Calculated properties

Compound, Space group, Case, Functional, Remark, Theoretical smallest direct gap [eV], experiment
ordered Ge0.5Si0.5S2, No. 82, uniaxial [001] strain of +3%, GW (G₀W₀@PBE), -, 3.951, -
BaAg2TiSe4, No. 23, biaxially strained by +2% in the (001) plane, DFT (PBEsol), doubtful: the gap is so narrow that the bands may be crossed or inverted, 0.082, -
In2GaN3, No. 8, -, DFT (PBE), doubtful: the gap is so narrow that the bands may be crossed or inverted, 0.017, -
AlI3, -, "sheet, +2% biaxial strain in its plane", DFT (PBE), -, 2.532, -
InAl2As3, C222, -1.6% uniaxial strain along [010], HSE06@PBE, -, 1.822, -
HgO, P3221, +1.5% uniaxial strain along [1-100], GW (G₀W₀@PBE), -, 2.323, -
Ga2InAlP4, No. 156, -, PBE0, -, 2.392, -
MgAl2SiO6, No. 164, biaxially strained by +3% in the (0001) plane, PBEsol+D3(BJ), -, 0.773, -
PbSiC2, No. 156, -, DFT-LDA, -, 0.851, -
tetragonal barium titanate, -, biaxially strained by -1% in the (001) plane, HSE06 hybrid DFT, -, 3.724, "unstrained BaTiO3 (tetragonal, P4mm): smallest direct gap = 3.05 eV (single crystal, 298 K, from k^2 extrapolation, optical absorption edge)"
InGaY2N4, No. 111, -, rSCAN, -, 0.799, -
cubic cadmium selenide, No. 216, external pressure of 8 GPa, r2SCAN meta-GGA, -, 1.283, "CdSe (zincblende, F-43m) at ambient pressure: band gap = 1.7 eV (300 K)"
FeP2S4, No. 62, external pressure of 3 GPa, HSEsol, doubtful, 1.508, -
SrHgPI, No. 25, -, HSEsol, -, 1.588, -
SiO2, P6222, +4.5% uniaxial strain along [1-100], DFT (PBEsol), -, 5.631, "unstrained SiO2 (P42/mnm): optical gap = 8.75 eV (single crystal, 290 K, optical absorption threshold)"
β-quartz GeO2, P6222, -, RPBE, -, 2.516, "GeO2 (rutile, P42/mnm): band gap = 4.68 eV (10 K, optical absorption)"
MgSiAs2O8, Amm2, +2% uniaxial strain along [010], mBJ, -, 3.914, -
PbSiO4, F-43m, -, HSE06 hybrid DFT, -, 2.457, -
W2TeO9, No. 65, uniaxial [100] strain of -3.6%, HSE06@PBE, -, 3.102, -
Sn3CdO4, No. 99, -, PBE0@PBE, -, 2.541, -
Bi4O3S3, No. 5, -, HSE06@PBE, -, 2.006, -
spinel ZnSc2O4, -, -, B3LYP, -, 5.209, -
Ge2SSe, Pmn21, -, GW (G₀W₀@PBE), -, 1.415, "Ge2SSe (alloy, Pnma): smallest direct gap = 1.38 eV (polarised absorption and photoreflectance)"
AlB2N2As, Cm, -, HSE06 hybrid DFT, -, 2.212, -